Simulation summary

[r²SCAN+D3(BJ)] C3H6O (space group #14): volume = 8.2 Å³/atom; vs measured: volume 8.99 Å³/atom (240 K, diffraction)
[PET-OMAD-S (machine-learned potential)] CaPt6B2 (space group #191): frequency of the lowest Γ-point optical mode (negative values denote imaginary frequencies) = 80.30 1/cm